Simulation summary

r2SCAN predicts that Ba4PtP (P2/m, monoclinic) (+1% biaxial strain parallel to (010)) (remark: without LO-TO splitting) has a highest-frequency Γ mode without LO–TO splitting of 207 cm⁻¹.
PBEsol predicts that TaSi3C4 (R3m, rhombohedral) has an enthalpy of formation of -0.1 eV/atom.
PBEsol gives Pb2CdSnSe4 (P2/m, monoclinic) an enthalpy of formation of -0.5 eV/atom.
WC gives PtPdCo2Ni2 (Imm2) an electronic density of states near the Fermi level (within about 0.4 eV) of 1.424 states/eV per atom, a spin polarization around the Fermi energy of -71.51 % and a largest local magnetic moment (spin contribution) of 1.885 μB.
PBEsol gives Zn2GeSiN4 (I-42m, tetragonal) (-1% uniaxial deformation along [001]) (remark: without LO-TO splitting) a highest-frequency Γ mode without LO–TO splitting of 781 cm⁻¹.
SevenNet-0 (machine-learned potential) gives Na6AgAuO2 (P-6m2) a bulk modulus of 16 GPa.
PBEsol+D3 gives hexagonal gallium(III) nitride (uniaxial ε_[1-100] = +2.4%, ε⊥ = 0) a total energy per atom referenced to zero strain of 6.733 meV per atom and a uniaxial stress (+ tensile, − compressive) of 7.799 GPa.
r²SCAN+rVV10 predicts that ScHBrI (P63mc, hexagonal) has a hole effective mass (harmonic mean over directions) of 0.825 m_0.
PBEsol predicts that HfTaC2 (R-3m, rhombohedral) has an ab-plane electron-phonon resistivity at 300 K of 15.07 μΩ cm, a phonon contribution to the c-axis resistivity at 300 K of 13.62 μΩ cm, an electron-phonon interaction constant lambda of 0.512 and a 300 K electron mean free path of 7.156 nm.
r2SCAN predicts that MgAgCu2 (I-4m2) has an electronic density of states near the Fermi level (within about 0.2 eV) of 0.285 states/eV per atom, an average band velocity magnitude at EF of 11.92 10⁵ m/s, a direction-averaged Drude plasma frequency of 8.682 eV, an ab-plane unscreened plasma frequency of 8.551 eV, a Drude plasma energy ħω_p along the c axis of 8.939 eV and a directionally averaged resistivity–mean free path product of 7.948 10⁻¹⁶ Ω m².
PBEsol predicts that Li3AlP2 (Ibam, orthorhombic) has a hole effective mass (harmonic mean over directions) of 0.437 m_0, a GH of 23.56 GPa, a polycrystalline Young's modulus (Hill) of 59.60 GPa, a ν (Hill average) of 0.265 and a longitudinal sound speed in the polycrystalline material of 6.221 km s⁻¹.
vdW-DF2 predicts that CaGeF6 (Fm-3m, cubic) has a conduction-band effective mass of 0.74 m_0.
PET-MAD-S 1.6 (machine-learned potential) gives Cs3NaAu2AsP (Pm, monoclinic) a volume of 37 Å^3/atom.
r²SCAN+D3(BJ) predicts that CaAl2O4 (P21/m) has an enthalpy of formation of -3.4 eV/atom. As measured, CaAl2O4 (P21/c) has a formation enthalpy of -2327 kJ/mol (298 K).
rSCAN gives zinc carbodiimide (ZnCN2) (R-3m, rhombohedral) a computed band gap of 2.5 eV. In experiments on ZnCN2 (I-42d), the band gap is 4.32 eV (indirect gap).
r2SCAN predicts that InBN2 (P-4m2, tetragonal) (-1.5% uniaxial deformation along [001]) has a mean lateral strain ε_lat of 0.511 %.
HSE06 gives WCo5 (P-62m, hexagonal) an electronic density of states near the Fermi level (within about 0.2 eV) of 0.304 states/eV per atom, a spin polarization around the Fermi energy of -9.40 % and a largest local magnetic moment (spin contribution) of 2.031 μB.
Hartree-Fock predicts that LiYS2 (I41/amd) (-0.8% biaxial strain in the (001) plane) has a computed band gap of 9.3 eV.
PBEsol predicts that TiNbCAs (P63mc, hexagonal) has a lowest Γ-point phonon frequency excluding acoustic modes (imaginary reported as negative) of 120.0 cm⁻¹, an ab-plane electron-phonon resistivity at 300 K of 23.85 μΩ cm, a phonon contribution to the c-axis resistivity at 300 K of 21.79 μΩ cm, an electron-phonon interaction constant lambda of 0.144 and a 300 K electron mean free path of 16.43 nm.
PET-OMat-S (machine-learned potential) gives Zn3S2Se (P31m, trigonal) a volume of 21 Å^3/atom.
r²SCAN+D4 predicts that zinc telluride (ZnTe) (R3m, rhombohedral) has a volume of 28 Å^3/atom. Experiment gives ZnTe (F-43m) a volume of 28.08 Å³/atom (diffraction).
LDA predicts that Ni2CuIn (P4/mmm) has a volume of 12 Å^3/atom.
HSE06 gives NbTaCr (Imma) (remark: without LO-TO splitting) a highest-frequency Γ mode without LO–TO splitting of 342 cm⁻¹.
TM gives MgYScPt2 (I-4m2, tetragonal) ((001) in-plane biaxial strain of +1.5%, no out-of-plane cell relaxation) an electronic density of states near the Fermi level (within about 0.2 eV) of 0.727 states/eV per atom, a total energy per atom referenced to zero strain of 5.543 meV per atom and an average in-plane stress (tensile positive) of 2.927 GPa.